1T-niobium(IV) sulfide was studied in GFN1-xTB (tight binding), where its volume equals 15.3 Å³/atom. Li3PSe4 in Pmn21 (-0.8% biaxial strain in the (010) plane) was studied in rMS-RPBEl, where its hole mass (harmonic mean over directions) equals 1.283 m_e. Within PET-OMAD-S (machine-learned potential), CdC2N2S2 in C2/c is found to have a formation energy of 0.15 eV/atom. When CdC2N2S2 (phase not stated) is measured, the formation enthalpy is 12.43 kcal/mol (298 K). ZnSiP2 (zinc silicon diphosphide) in Pna21 was studied in TM, where its calculated smallest direct gap equals 1.532 eV. In the lab, ZnSiP2 (I-42d) shows a smallest direct gap of 3.03 eV (80 K, thermoreflection). Within DFT-r2SCAN, V5B6 in Cmmm (-1.2% biaxial strain in the (001) plane) is found to have a density of states within about 0.4 eV of the Fermi level of 0.346 states/eV per atom, an energy relative to the unstrained cell of 5.530 meV/atom and a mean in-plane stress, positive in tension of -8.565 GPa. Within DFT-PBEsol, Ca2AuO2I in R-3m (+1.5% biaxial strain in the (10-10) plane, other dimensions held) is found to have a calculated band gap of 2.00 eV. MgTi2TaO6 in R3 (+1.6% biaxial strain in the (0001) plane) was studied in BEEF-vdW, where its calculated band gap equals 0.00 eV. Within DFT-r2SCAN, beta-mercury(II) sulfide in F-43m (-2.4% uniaxial strain along [111]) is found to have a lattice constant a of 5.922 Å, a density of 7.446 g/cm³, a mean distance to the nearest neighbour of 2.563 Å, a shortest distance from S to its first shell of neighbours of 2.563 Å, a longest distance from S to its first shell of neighbours of 2.571 Å and a mean transverse strain of 0.772 %. In the lab, unstrained HgS (zincblende, F-43m) shows a = 5.85 Å (300 K) and a density of 7.7 g/cm³ (300 K). Within rev-vdW-DF2, W4S3Se5 in Pm (-0.8% biaxial strain in the (001) plane) is found to have a hole mass (harmonic mean over directions) of 0.864 m_e, an energy relative to the unstrained cell of 2.075 meV/atom and a mean in-plane stress, positive in tension of -2.042 GPa. Within PBEsol+DMFT, NbFe2B4 in Immm is found to have a largest lasting moment of a d shell in the paramagnet of 0.753 μB, a largest instantaneous moment of a d shell of 1.835 μB and a mass enhancement of the quasiparticles of 2.095. Within DFT-HSE06, cotunnite (PbCl2) in Pnma is found to have a calculated band gap of 4.80 eV. Experimentally, it has a band gap of 4.86 eV (probably a direct gap, at an unstated temperature, from optical spectra, on microcrystals embedded in NaCl). Within DFT-PBEsol, Y3Au2Cd3 in P-62m (remark: doubtful) is found to have a density of states within about 0.2 eV of the Fermi level of 0.811 states/eV per atom. Zn6SSe4Te in P3m1 was studied in Stillinger-Weber (force field), where its bulk modulus equals 80 GPa. Within DFT-PBEsol, Y4AuZn in P4/mmm (+2.4% biaxial strain in the (001) plane) is found to have a volume of 25.7 Å³/atom. Within r2SCAN+D3(BJ), ZrSn3SSe7 in P3m1 is found to have a volume of 25.7 Å³/atom. Cs2NaInBr6 in Fm-3m was studied in DFT-HSE06 (remark: doubtful), where its hole mass (harmonic mean over directions) equals 1.332 m_e.